Compound  Symmetry  Method  Volume [Å³/atom]  observed
TlDySiS4  P21/m  r2SCAN+rVV10  23.9  -
thallium lanthanum neodymium telluride (Tl3LaNd2Te6)  C2/m  r2SCAN+rVV10  36.4  -
palladium gold hydride (Pd6AuH3)  P1  r²SCAN  11.8  -
potassium gold chloride (KAuCl3)  P21/c  r2SCAN+rVV10  26.9  -
barium iridium antimonide (Ba5IrSb2)  Pnma  r2SCAN+rVV10  38.1  -
Sc2PtSn  P4/mmm  r²SCAN  20.3  -
cesium lead cadmium selenide (Cs2PbCd2Se4)  C2/m  r2SCAN+rVV10  32.5  -
ordered Ta0.5Nb0.5Mo  F-43m  r²SCAN  16.6  -
YAgGa intermetallic  C2/m  r²SCAN  21.0  -
Ni  I4/mmm  r²SCAN  10.6  Ni (Fm-3m): volume 10.94 Å³/atom (293 K, diffraction)
Sc8Au2C3N3  P-3m1  r²SCAN  14.2  -
thallium gold bromide (TlAuBr3)  Cmc21  r2SCAN+rVV10  31.5  -